Computed values

GW (G₀W₀@PBE) predicts that ordered ZrCoP0.5Sb0.5 (R3m) (pressure: 4.5 GPa) has a computed band gap Eg of 1.35 eV.
DFT-PBEsol predicts that ordered CsPbCl2.5Br0.5 (Cmmm) (applied [010]–[100] shear of +3%) has a computed band gap Eg of 1.83 eV.
DFT-r2SCAN predicts that PrN (praseodymium nitride) (Fm-3m) (ε_biax = +1% in the (001) plane) (remark: doubtful: the cell isn't fully relaxed) has a computed band gap Eg of 0.00 eV. In the lab, unstrained PrN (Fm-3m) shows a smallest direct gap of 1.03 eV (optical absorption edge).
vdW-DF-C09 predicts that NbZrPbSrO6 (I-4) has a computed band gap Eg of 0.00 eV.
PBEsol0 predicts that ordered In0.4Ga0.6P (R3m) has a computed band gap Eg of 2.28 eV. Experiment gives In0.4Ga0.6P (alloy, F-43m) a band gap of 1.85 eV (approximate, 30-35 nm film made by In ion implantation into GaP(111) and annealing).
DFT (LDA) predicts that ordered Ga0.4Al0.6 (Immm) has a computed band gap Eg of 0.00 eV.
DFT-r2SCAN predicts that baddeleyite-type titanium dioxide (P21/c) (pressure: 6 GPa) has a computed band gap Eg of 2.61 eV. When TiO2 (anatase, I41/amd) at ambient pressure is measured, the band gap is 3.2 eV.
mBJ predicts that W3MoO12 (P4/mmm) has a computed band gap Eg of 1.06 eV.
HSEsol predicts that AlNaK2As2 (Ibam) has a computed band gap Eg of 1.64 eV.
HSE06@PBE gives 2H-gallium phosphide (same cell size and shape as AlP) a computed band gap Eg of 2.06 eV. In experiments on GaP (wurtzite, P63mc), the band gap is 2.13 eV (nanostructure, 4 K).
DFT-PBEsol predicts that Nb2TaCaO6 (Amm2) (ε_biax = -3% in the (100) plane) has a computed band gap Eg of 0.00 eV.
DFT (LDA) gives rock-salt potassium bromide a computed band gap Eg of 4.26 eV. As measured, it has a band gap of 7.3 eV (300 K).
DFT-PBE gives ScNbO4 (scandium niobate) (P-4m2) a computed band gap Eg of 1.91 eV. Experimentally, ScNbO4 (monoclinic wolframite-type, P2/c) has a band gap of 4.8 eV (powder, UV-vis diffuse reflectance).
DFT-PBE predicts that Ti4NbZr3Si8 (Pmm2) (ε_biax = +1.6% in the (001) plane) has a computed band gap Eg of 0.00 eV.
GW (G₀W₀@PBE) gives 2H-aluminum nitride a computed band gap Eg of 5.65 eV. In the lab, it shows a band gap of 6.2 eV (wurtzite, 298 K).
HSE06@PBE gives B2NP (Amm2) (pressure: 3 GPa) (remark: doubtful: the k-points may have missed a band edge, or a crossing of bands) a computed band gap Eg of 1.60 eV.
HSE06@PBE predicts that cubic strontium fluoride (Fm-3m) (ε_biax = +2.4% in the (110) plane) has a computed band gap Eg of 8.90 eV.
HSE06@PBE predicts that ordered AlP0.8As0.2 (I-4) has a computed band gap Eg of 2.24 eV.
DFT-r2SCAN predicts that SnMgO2 (Amm2) has a computed band gap Eg of 0.90 eV.
PBE+D3(BJ) gives LiAsF4 (C2/m) a computed band gap Eg of 2.65 eV.
DFT-PBEsol predicts that AuCsSe (Cmcm) has a computed band gap Eg of 1.61 eV.
HSE06@PBE gives ordered Mg0.5Zn0.5F2 (Cmmm) (uniaxial [010] strain of +1.6%) a computed band gap Eg of 7.68 eV.
HSE06@PBE gives ordered LiTa0.5Nb0.5O3 (R3) (ε_biax = -2% in the (0001) plane) a computed band gap Eg of 5.49 eV.
r2SCAN0 predicts that ε-FeSi (P213) (at 16 GPa) (remark: doubtful: the step to a band edge, which was taken from another method's bands, may not hold here) has a computed band gap Eg of 2.38 eV. When FeSi (B20 cubic chiral, P213) at ambient pressure is measured, the band gap is 0.06 eV (single crystal, electrical resistivity).